Simulation summary

Calculations on MgCd4S4Se in R3m with DFT (PBEsol) yield a volume of 25.1 Å³/atom. Calculations on InAl4P3As2 in R3m (+1.6% biaxial strain in the (0001) plane) with GFN1-xTB (tight binding) yield a volume of 22.9 Å³/atom. Calculations on Cu2S in Pn-3m with r2SCAN meta-GGA yield a volume of 19.7 Å³/atom. In the lab, Cu2S (P43212) shows a volume of 15.02 Å³/atom (diffraction). Calculations on RbGeI3 in Pm-3m (at p = 1.5 GPa) with r2SCAN meta-GGA yield a volume of 39.1 Å³/atom. In the lab, RbGeI3 (Pm-3m) at ambient pressure shows a volume of 43.07 Å³/atom (diffraction). With DFT (PBEsol), we obtain for LiAlO2 in P3m1 a volume of 10.0 Å³/atom. In the lab, LiAlO2 (P41212) shows a volume of 10.52 Å³/atom (diffraction). With r2SCAN meta-GGA, we obtain for TaRuSi in Ima2 (biaxial ε∥ = +1%, (001) plane) a volume of 14.7 Å³/atom. With PET-OMat-S (machine-learned potential), we obtain for HfPd5 in F-43m a volume of 16.5 Å³/atom. With MACE-MPA-0 (machine-learned potential), we obtain for antifluorite Mg2Sn in Fm-3m a volume of 25.9 Å³/atom. As measured, Mg2Sn (Fm-3m) has a volume of 25.73 Å³/atom (diffraction). Calculations on LiC in Immm (biaxial ε∥ = -1.5%, (100) plane) with PET-OMAD-S (machine-learned potential) yield a volume of 11.1 Å³/atom. In the lab, unstrained LiC (Immm) shows a volume of 11.99 Å³/atom (diffraction). Calculations on KCu4Se3 in P4/mmm with DFT (PBEsol) yield a volume of 18.8 Å³/atom. With DFT (PBEsol), we obtain for B2 NiAl (at p = 2 GPa) a volume of 11.6 Å³/atom. Experiment gives NiAl (Pm-3m) at ambient pressure a volume of 11.96 Å³/atom (diffraction). Calculations on wurtzite ZnTe in P63mc (at p = 6 GPa) with MACE-MPA-0 (machine-learned potential) yield a volume of 27.0 Å³/atom. Experiment gives ZnTe (P63mc) at ambient pressure a volume of 27.59 Å³/atom (diffraction). With SevenNet-l3i5 (machine-learned potential), we obtain for PbSiGe2 in P3m1 (-2.25% uniaxial strain along [11-20]) a volume of 27.6 Å³/atom. Calculations on SbAs in R3m with DFT (PBEsol) yield a volume of 25.0 Å³/atom. Measurements on SbAs (R-3m) find a volume of 25.35 Å³/atom (diffraction). With SevenNet-l3i5 (machine-learned potential), we obtain for SnSi3O8 in C2/m a volume of 9.0 Å³/atom. Calculations on ScBN2 in R3 with DFT (PBEsol) yield a volume of 11.6 Å³/atom.